{"compound": "ordered Cs0.5Li0.5I", "space_group": "P4/nmm", "system": "[001] axis strained uniaxially by +1.5%", "method": "GAM", "mean high-frequency relative permittivity": 3.005, "mean long-wavelength refractive index": 1.734, "birefringence (ne − no)": -0.036}
{"compound": "Nb2CuAl3", "space_group": "R-3m", "method": "HISS", "calculated band gap [eV]": 0.00}
{"compound": "YAgSeS", "space_group": "Cm", "method": "GGA-PBEsol", "longitudinal wave velocity of the polycrystalline aggregate [km s⁻¹]": 3.851, "isotropic aggregate VS [km s⁻¹]": 1.968, "θD from the mean sound velocity [K]": 229.1}
{"compound": "PbHgSeTe", "space_group": "P-6m2", "method": "r²SCAN+rVV10", "DOS within ~0.2 eV of EF [states/eV per atom]": 0.117}
{"compound": "Hf3TaO", "space_group": "Pm-3m", "system": "[110] axis strained uniaxially by +4.5%", "method": "PET-OMat-S (machine-learned potential)", "volume [A^3/atom]": 17.9}
{"compound": "In2Al2P3Sb", "space_group": "Cm", "method": "r2SCAN meta-GGA", "formation energy from the elements [eV/atom]": -0.44}
{"compound": "Y2In2AlN5", "space_group": "R-3m", "method": "RS-DDH", "calculated min. direct gap [eV]": 2.572}
{"compound": "Pb2Mg2S3Se", "space_group": "R-3m", "method": "DFT-LDA", "remark": "doubtful: the cell isn't fully relaxed", "me* [mₑ]": 0.32}
{"compound": "Ba3SrSSe3", "space_group": "Pmmm", "method": "GGA-PBEsol", "orientationally averaged effective hole mass (harmonic average) [mₑ]": 0.475, "Hill-averaged shear modulus GH [GPa]": 24.78, "E_VRH [GPa]": 62.33, "highest Γ-point phonon frequency of the simulation cell [cm^-1]": 188.8, "E_mix (ref. Ba4SSe3 and Sr4SSe3, both Pmmm) [meV per atom]": 9.100, "Poisson's ratio (Hill)": 0.258}
{"compound": "2H-Si0.5Ge0.5", "system": "at 4 gigapascals", "method": "PET-MAD-S 1.6 (machine-learned potential)", "remark": "without LO-TO splitting", "ω_max(Γ) [cm^-1]": 436, "observed": "Si0.5Ge0.5 (diamond-type random alloy, Fd-3m): highest zone-centre phonon 490 cm⁻¹ (film, 300 K, Raman scattering)"}
{"compound": "Au2AsPSe8", "space_group": "C2", "method": "GGA-PBEsol", "remark": "without LO-TO splitting", "ω_max(Γ) [cm^-1]": 429}
{"compound": "InGa2P3", "space_group": "Imm2", "method": "GGA-PBEsol", "lowest ω_opt(Γ) (< 0 if imaginary) [cm^-1]": 75.97, "mean κ_lat (T = 300 K) [W/m·K]": 44.68, "average lattice thermal conductivity of the isotopically pure crystal at 300 K [W/m·K]": 46.33}